Calculated properties

compound & symmetry & theory & modulus of elasticity in shear [GPa] & Young's modulus E [GPa] & measured \\
\hline
PdAlSi & F-43m & r2SCAN meta-GGA & 34 & 93 & - \\
Y3Ga3V2O12 & Ia-3d & r2SCAN meta-GGA & 81 & 211 & - \\
RbCuGaSb$_{2}$O$_{8}$ & Pm & r2SCAN meta-GGA & 43 & 115 & - \\
HfNbB$_{4}$ & Cmcm & r2SCAN meta-GGA & 232 & 543 & Nb0.5Hf0.5B2 (alloy, P6/mmm): Young's modulus 586 GPa (97.4% dense, micro-indentation at 3 N) \\
Lu3Ni25 & P3m1 & r2SCAN meta-GGA & 87 & 224 & - \\
Y4PoTe5 & Cm & r2SCAN+rVV10 & 24 & 58 & - \\
LaPd$_{5}$Al$_{2}$ & I4/mmm & r2SCAN meta-GGA & 47 & 126 & - \\
ScMg$_{2}$Ni & P4mm & r2SCAN meta-GGA & 32 & 81 & - \\
NiCoTe$_{4}$ & P2/m & r2SCAN meta-GGA & 35 & 88 & - \\
SrIrO$_{4}$ & Pnma & r2SCAN meta-GGA & 28 & 75 & - \\
Na2Sr5Ca4Sn3O4 & Cmmm & r2SCAN+rVV10 & 40 & 94 & - \\
Zr$_{3}$NbC$_{4}$ & R-3m & r2SCAN meta-GGA & 187 & 449 & - \\
Y$_{4}$AlN$_{3}$ & P6$_{3}$/mmc & r2SCAN meta-GGA & 83 & 202 & - \\
HfNb$_{2}$Al$_{2}$C$_{2}$ & P-3m1 & r2SCAN meta-GGA & 67 & 177 & - \\
K$_{2}$AuBi & Cmcm & r2SCAN meta-GGA & 7 & 19 & - \\
CoMnN$_{2}$ & I-42d & r2SCAN meta-GGA & 59 & 157 & - \\
Zn2Ga2S5 & P21 & r2SCAN meta-GGA & 30 & 75 & - \\
BiGeSe2I & C2/m & r2SCAN+D4 & 17 & 41 & - \\
Ac$_{2}$SnO & Cmcm & r2SCAN meta-GGA & 30 & 77 & - \\
Y2RhCuAs2 & Pmmn & r2SCAN meta-GGA & 45 & 118 & - \\
BaCa$_{9}$Ir$_{20}$ & R-3m & r2SCAN meta-GGA & 70 & 184 & - \\
half-Heusler LiZnN & - & r2SCAN meta-GGA & 95 & 229 & - \\
LaNiSn$_{2}$ & Cmcm & r2SCAN meta-GGA & 39 & 101 & - \\
HfCd & P4/mmm & r2SCAN meta-GGA & 39 & 101 & - \\